First-principles data

compound, symmetry, system, theory, calculated energy gap [eV], lab value
NbTe2, R3m, at 8 GPa, DFT (LDA), 0.00, "NbTe2 (C2/m) at ambient pressure: band gap = 0 eV (a metal, no gap)"
TiTaMo2, No. 123, -, revPBE, 0.00, -
Zr3Si3N8, No. 146, "+2.4% (0001) biaxial strain, out-of-plane dimension fixed", DFT-PBEsol, 2.36, -
Cs6OCl4, No. 167, at the lattice parameters of Cs6OBr4, HSE06@PBE, 3.52, -
ordered In0.5Ga0.5Sb, No. 156, 2 GPa, PBEsol0, 0.00, "In0.5Ga0.5Sb (alloy, F-43m) at ambient pressure: band gap = 0.43 eV"
Na2SrGeS4, I-42m, +3% uniaxial strain along [001], r²SCAN+D3(BJ), 2.88, "unstrained Na2SrGeS4 (R3c): band gap = 3.8 eV (powder, optical absorption edge)"
Mg6SeTe5, P3m1, +1.8% shear strain between [1-100] and [0001], HSEsol, 2.71, -
Mg4PBr5, No. 189, -, PBE0@PBE, 3.50, -
ScB5N6, No. 8, -, DFT (LDA), 2.93, -
Sn3Se4S2, -, "two-dimensional (2D) nanosheet, +1% in-plane uniaxial strain perpendicular to the shortest lattice vector", HSE06@PBE, 1.73, -
wurtzite AlAs, -, +1% (0001) biaxial strain, GW (G0W0 from PBE), 2.28, "unstrained AlAs (zinc blende, F-43m): band gap = 2.2 eV (300 K)"
GeTiO4, F-43m, -3% biaxial strain in the (001) plane, B3LYP, 6.22, -
TiIn, No. 123, -0.75% uniaxial strain parallel to [100], LAK, 0.00, -
cubic PbHfO3, Pm-3m, -, SCAN, 2.80, "PbHfO3 (perovskite, Pbam): band gap = 3.4 eV (optical measurement)"
PbSiGe2, No. 115, "+1% (001) biaxial strain, out-of-plane dimension fixed", DFT-r2SCAN, 0.00, -
ReSSe, No. 187, -, optB86b-vdW, 0.00, "ReSSe (alloy, P-1): optical gap = 1.39 eV (exciton peak in optical absorption)"
ordered InSe0.5S0.5, No. 187, +0.75% (0001) biaxial strain, PBEsol+D3(BJ), 0.27, -
CaI2, -, "two-dimensional (2D) nanosheet, at the lattice parameters of PbI2", vdW-DF-cx, 4.00, -
ordered Sn0.125Si0.875, No. 25, -, GFN1-xTB (tight binding), 0.00, -
MgSn5O6, No. 99, +1.5% (001) biaxial strain, PBE0@PBE, 1.80, -
ordered Na0.5Li0.5MnSe2, No. 6, -, DFT-HSE06, 0.00, -
ordered Mg0.5Zn0.5SnO3, No. 8, -, DFT-PBEsol, 1.54, -
Pd3PtGe2Si2, No. 6, "uniaxial ε_[100] = +1%, ε⊥ = 0", DFT-PBE, 0.00, -
ordered PbZr0.5Ti0.5O3, No. 25, -3% uniaxial strain parallel to [010], PBEsol0, 4.01, -